TaNO [C2/m, no. 12], (100) facet, t_film = 12.4 Å by HSE06@PBE -> theoretical smallest valence-to-conduction band gap at the same k-point 3.938 eV; vs lab value: bulk TaNO (C2/m): smallest direct gap = 2.59 eV (powder, optical)
KYF4, (11-20) film, about 8 Å thick (on the ordered crystal's own axes), with Rb for the outermost K by HSE06@PBE -> theoretical smallest valence-to-conduction band gap at the same k-point 8.426 eV
CdS, (11-20) film, about 8 Å thick by r2SCAN -> theoretical smallest valence-to-conduction band gap at the same k-point 2.260 eV
ordered Hf₀.₅Zr₀.₅O₂ [P2₁/m, no. 11], (010) facet, t_film = 3.6 Å by HSE06 -> theoretical smallest valence-to-conduction band gap at the same k-point 5.368 eV
ordered Si₀.₅Ge₀.₅ [R-3m, no. 166] by HSE06@PBE -> theoretical smallest valence-to-conduction band gap at the same k-point 1.126 eV
zincblende aluminum monophosphide, (110) facet, t_film = 7.7 Å by HSE06 -> theoretical smallest valence-to-conduction band gap at the same k-point 2.500 eV; vs lab value: bulk AlP (F-43m): smallest direct gap = 3.62 eV (experimental value from Madelung's handbook)
hexagonal germanium(IV) oxide, (0001) facet, t_film = 9.6 Å by PBE -> theoretical smallest valence-to-conduction band gap at the same k-point 3.411 eV; vs lab value: bulk GeO2 (hexagonal, quartz type, P3121): band gap = 6.6 eV
ordered In₀.₅Al₀.₅N [I-42d, no. 122], (110) facet, t_film = 10.0 Å by PBE0@PBE -> theoretical smallest valence-to-conduction band gap at the same k-point 3.004 eV; vs lab value: In0.5Al0.5N (alloy, wurtzite, P63mc): optical gap = 2.56 eV (film, sputtered on sapphire, degenerate n-type 10^20-10^21 cm-3, Burstein-Moss shifted)
anhydrous lithium hydroxide (LiOH) [P4/nmm, no. 129], sheet, N = 3 layers by HSE06@PBE -> theoretical smallest valence-to-conduction band gap at the same k-point 5.529 eV
ordered Cd₀.₅Zn₀.₅S [P3m1, no. 156], (11-20) facet, t_film = 7.9 Å by HSE03 -> theoretical smallest valence-to-conduction band gap at the same k-point 3.091 eV
K₄BePAs [R3m, no. 160] by HSE06 -> theoretical smallest valence-to-conduction band gap at the same k-point 1.676 eV
HfZr₂SnS₈ [Cm, no. 8], sheet, N = 2 layers by r²SCAN+D3(BJ) -> theoretical smallest valence-to-conduction band gap at the same k-point 1.577 eV
rhombohedral moly disulfide, sheet, thickness 1 layer by HSE06 (remark: doubtful: the step to a band edge, which was taken from another method's bands, may not hold here) -> theoretical smallest valence-to-conduction band gap at the same k-point 2.405 eV
diamond cubic elemental silicon [Fd-3m, no. 227], (111) facet, H-terminated 15.7 Å slab by PBE -> theoretical smallest valence-to-conduction band gap at the same k-point 1.666 eV; vs lab value: bulk Si (Fd-3m): smallest direct gap = 3.38 eV (298 K, approximate, transition at zone centre, electromodulation reflectance)
Li₂TaNbO₆ [Amm2, no. 38], (010) facet, t_film = 13.1 Å by HSE06@PBE -> theoretical smallest valence-to-conduction band gap at the same k-point 5.389 eV
Bi₃SbS₂TeSe₃ [Cm, no. 8] by HSE06@PBE -> theoretical smallest valence-to-conduction band gap at the same k-point 0.609 eV
r-boron nitride [R3m, no. 160] by LDA -> theoretical smallest valence-to-conduction band gap at the same k-point 4.623 eV; vs lab value: BN (hexagonal (h-BN), P63/mmc): smallest direct gap = 6.4 eV (film, 300 K, photocurrent spectroscopy)
In2SeS [P63mc] by HSE06@PBE -> theoretical smallest valence-to-conduction band gap at the same k-point 1.222 eV
β-GaSe [P63/mmc], sheet, 2 layers by MS2 -> theoretical smallest valence-to-conduction band gap at the same k-point 1.989 eV; vs lab value: bulk GaSe (P63/mmc): smallest direct gap = 1.97 eV (powder, diffuse reflectance)
antifluorite disodium selenide, (110) facet, t_film = 14.5 Å by MS2 -> theoretical smallest valence-to-conduction band gap at the same k-point 2.564 eV
sodium yttrium oxide (NaYO₂) [R-3m, no. 166], (11-20) facet, t_film = 5.1 Å by HSE06@PBE -> theoretical smallest valence-to-conduction band gap at the same k-point 3.334 eV
Ga₄P₂AsSb [R3m, no. 160] by PBE0 -> theoretical smallest valence-to-conduction band gap at the same k-point 0.832 eV
GeSi₂ [C2/m, no. 12], (100) facet, H-terminated 11.8 Å slab by HSE06@PBE -> theoretical smallest valence-to-conduction band gap at the same k-point 1.592 eV
InAlP2 [P3m1], (11-20) surface, 14.0 Å film by LDA -> theoretical smallest valence-to-conduction band gap at the same k-point 1.540 eV; vs lab value: Al0.5In0.5P (alloy, F-43m): smallest direct gap = 2.61 eV (film, 6e+17 carriers per cm³, p-type cladding layer in laser structure, photoreflectance)